Simulation summary

rhombohedral GeSb2S2Te2 (R3m); hybrid DFT (HSE06); calculated E_gap 0.6 eV
trigonal Ga4TeSe2S (P3m1), Br dopant on a S site, 1 in 4; r2SCAN+D3(BJ) (remark: doubtful: it includes the strain energy of another functional's geometry); energy of substitution 1.1 eV
monoclinic TiHfSi2 (P21/m), As dopant on a Si site (next to 4 Hf, 2 Si and 3 Ti), 1 in 16; DFT (r2SCAN) (remark: doubtful: it includes the strain energy of another functional's geometry); energy of substitution 0.4 eV
rutile MgF2 (P42/mnm), S dopant on a F site, under +1.5% of biaxial strain in the (001) plane, 1 in 16; PBE+D3(BJ) (remark: doubtful: it includes the strain energy of another functional's geometry); energy of substitution 6.5 eV
WMo (C2/m), (100) surface, 4.4 Å film; vdW-DF-cx; E_vac − EF 4.3 eV
trigonal CdPbSSe (11-20) (P3m1), 6.1 Å film; rVV10; electron affinity χ 4.0 eV
orthorhombic ZrGeSi (F222); DFT (PBEsol); cell length a 5.136 Å; b-axis length 8.724 Å; lattice constant c 9.041 Å; mass per unit volume 6.295 g/cm^3; average nearest-neighbor distance ⟨dNN⟩ 2.683 Å; minimum distance between any two atoms 2.666 Å
trigonal SnHfSe3Te (P3m1), Cl dopant on a Se site (site 1 of 3), 3.7% Cl; PBE+D3(BJ); electronic density of states near the Fermi level (within about 0.4 eV) 0.190 states/eV per atom
rhombohedral In2PSb (11-20) (R3m), 8.8 Å film; PBE+D3(BJ); electron affinity χ 3.9 eV
rhombohedral HgCdS2 (11-20) (R3m), 8.3 Å film; DFT (PBE) (remark: doubtful: it includes the strain energy of another functional's geometry); γ_surf 0.3 J m⁻²
trigonal Zn2CdSe3 (P3m1), neutral Cd-on-Zn antisite defect (site 4 of 4), 48-atom cell; PBE0@PBE; calculated maximum gap around the Fermi energy 2.425 eV; calculated electronic gap between occupied and empty levels 2.425 eV
orthorhombic NbTiO4 (1 0 0) (Cmmm), 6.6 Å film; DFT (PBE); E_vac − EF 4.7 eV
monoclinic GaAsP2 (Cm); optB88-vdW; effective mass of electrons 0.25 m0
trigonal Te (0001) (P3121), 11.9 Å film; LAK (remark: doubtful: it includes the strain energy of another functional's geometry); γ_surf 0.2 J m⁻²
WS2 (P63/mmc), sheet, 4 layers; DFT (LDA); ionization potential (IP) 5.3 eV; vs lab value: WS2 (R3m): ionisation energy = 5.74 eV (film, 1 layer)
orthorhombic ZnBe3O4 (0 1 0) (Amm2), 6.8 Å film; DFT (PBE); ionization potential (IP) 4.4 eV
rhombohedral InKS2 (11-20) (R-3m), 7.9 Å film; PET-OMat-S (machine-learned potential); γ_surf 0.1 J m⁻²
orthorhombic Fe2BaS3 (Cmcm); DFT (PBE) (remark: doubtful); electronic density of states near the Fermi level (within about 0.4 eV) 0.644 states/eV per atom
hexagonal MgCaSi (11-20) (P-6m2), 9.1 Å film; DFT (PBEsol); average nearest-neighbor distance ⟨dNN⟩ 2.785 Å; vertical distance between the film's topmost and bottommost nuclei 7.774 Å; minimum distance between any two atoms 2.613 Å
ZrO2 (P42/nmc), (100) surface, 7.2 Å film; PBE0@PBE; calculated lowest direct bandgap 6.205 eV; vs lab value: ZrO2 (tetragonal, P42/nmc): smallest direct gap = 5.87 eV (film, nanostructure, 5 nm layers in Al2O3 nanolaminate, Al2O3 absorption subtracted, optical transmission and reflection)
monoclinic Be2Ge2As3P (Pm); optB88-vdW (remark: doubtful: it includes the strain energy of another functional's geometry); ΔH_mix relative to BeGeAs2 (R3m) and BeGeP2 (R3m) -0.057 meV/atom
VRuN (I-4m2); DFT (PBE); ΔEf -0.3 eV atom⁻¹
orthorhombic SiCO4 (C2221), B dopant on a Si site, 1 in 4; DFT (PBEsol); energy of substitution 3.4 eV
rhombohedral Sn2IrCuIn2 (R-3m); DFT (LDA); cell length a 4.484 Å; lattice constant c 21.51 Å; mass per unit volume 9.613 g/cm^3; average nearest-neighbor distance ⟨dNN⟩ 2.697 Å; minimum distance between any two atoms 2.666 Å
monoclinic ScGaO3 (1 0 0) (C2/m), 12.7 Å film; DFT (LDA) (remark: doubtful: it includes the strain energy of another functional's geometry); γ_surf 0.8 J m⁻²
InAlN2 (Cm), neutral In vacancy (site 3 of 3), 36-atom cell; DFT (PBE); cell spin magnetic moment 3 μB; maximum atom-resolved spin moment 0.564 μB
monoclinic Ge5SSeTe3 (Cm); DFT (PBE); ΔEf -0.1 eV atom⁻¹
cubic AlN (1 1 0) (F-43m), 7.8 Å film; HSE06@PBE; calculated lowest direct bandgap 4.041 eV; vs lab value: AlN (F-43m): smallest direct gap = 5.93 eV (film, spectroscopic ellipsometry)
tetragonal ZrSiO4 (1 0 0) (I-4m2), 3.7 Å film; DFT (PBE); calculated E_gap 3.8 eV; vs lab value: bulk ZrSiO4 (body-centred tetragonal, I41/amd): band gap = 6.5 eV (approximate)
trigonal In4Te2SeS (P3m1), neutral S monovacancy, 32-atom cell; PBE+D3(BJ); average outward relaxation of the first-neighbor shell around the defect -0.260 Å; maximum host-atom displacement Δr_max 0.279 Å
hexagonal BN (P-6m2), neutral interstitial N, 48-atom cell, B-rich; DFT (PBE) (remark: doubtful: it includes the strain energy of another functional's geometry); formation energy E_f 7.7 eV
trigonal NiCuS2 (P3m1), Zn dopant on a Ni site (site 3 of 3), 1 in 9; PET-OMat-S (machine-learned potential); energy of substitution -0.2 eV